Simulation summary

MACE-MPA-0 (machine-learned potential) run on SbAl6P7 (No. 160) finished: volume = 21.8 Å³ per atom
r2SCAN+D3(BJ) run on C6H2Cl2O4 (No. 14), pressure: 1.5 GPa finished: volume = 11.3 Å³ per atom [lab value: C6H2Cl2O4 (P21/c) at ambient pressure: volume 12.31 Å³/atom (100 K, diffraction)]
HSE06@PBE run on Al6AsP5 (No. 8), +2% [001] uniaxial strain finished: calculated smallest direct gap = 2.484 eV
HSE06 run on ScGeNO2 (Imma) finished: calculated band gap = 2.54 eV
PET-MAD-S 1.6 (machine-learned potential) run on Ni3Ir8 (No. 12), pressure: 7.5 GPa finished: volume = 13.0 Å³ per atom
r2SCAN run on LiNi2Mn (No. 225) finished: mean Fermi velocity = 4.567 10⁵ m/s, spin polarisation near the Fermi level = -11.51 %, shear modulus (Hill average) = 56.55 GPa, Young's modulus (Hill average) = 145.8 GPa, elastic constant C11 = 155.7 GPa, elastic constant C12 = 95.24 GPa
PBEsol+DMFT run on Fe2NbBa3S9 (No. 164), pressure: 1 GPa finished: largest lasting moment of a d shell in the paramagnet = 2.815 μB, largest instantaneous moment of a d shell = 3.016 μB
r2SCAN+D3(BJ) run on Zr3HfSe12 (No. 8) finished: hole mass (harmonic mean over directions) = 0.561 m_e
PBEsol run on BN (F-43m), +1% biaxial strain in the (111) plane finished: energy relative to the unstrained cell = 3.628 meV/atom, mean in-plane stress, positive in tension = 10.19 GPa
G0W0+BSE run on C3H5N9 (No. 2), +3% (001) biaxial strain finished: binding energy of the lowest direct exciton = 1.759 eV, energy of the lowest bright exciton = 5.749 eV, refractive index at 589 nm with excitons = 1.630
GW (G₀W₀@PBEsol) run on TiZrMg2O6 (No. 146), +2.4% biaxial (11-20) strain at constant perpendicular cell length finished: calculated band gap = 5.57 eV
PBEsol run on Bi2PrZn3 (No. 164), +3.6% (0001) biaxial strain finished: volume = 23.5 Å³ per atom
r2SCANh run on TaNaI6 (No. 12), +2% biaxial (010) strain at constant perpendicular cell length finished: calculated band gap = 1.84 eV
PBEsol run on CsPH (No. 1) (remark: without LO-TO splitting) finished: highest zone-center phonon frequency = 2074 cm⁻¹
SCAN run on Ta2NbPO10 (Cm), on the lattice of Ta2NbVO10 finished: hole mass (harmonic mean over directions) = 1.846 m_e
PBEsol run on Ni4Co (No. 87) finished: formation energy = 0.00 eV per atom
r2SCAN+rVV10+SOC run on Pb2Zr3HfAs2 (No. 164), P-3m1 chemical order, 0% hetero-pairs (remark: doubtful: it includes the strain energy of another functional's geometry) finished: formation energy = -0.79 eV per atom
MS-PBEl run on D019 WCo3 (P63/mmc), -1.2% biaxial strain in the (0001) plane finished: net magnetic moment = 0.33 μB per atom
PBEsol run on Bi2MnCa3O9 (No. 164) finished: formation energy = -1.82 eV per atom
WC run on LiAlSe2 (Aem2) (remark: doubtful: it includes the strain energy of another functional's geometry) finished: formation energy = -1.06 eV per atom
r2SCAN run on Al3RuNi (No. 107) finished: density of states within about 0.4 eV of the Fermi level = 0.277 states/eV per atom, energy relative to the Cmmm order = -47.93 meV/atom
GFN1-xTB (tight binding) run on rocksalt indium phosphide, +0.8% [110] uniaxial strain finished: energy relative to the unstrained cell = 0.319 meV/atom, uniaxial stress, positive in tension = 0.638 GPa
PBEsol run on Lu4NO3 (Pm-3m) finished: volume = 12.6 Å³ per atom
HSE06 run on GaNi6Al (No. 123) finished: calculated band gap = 0.00 eV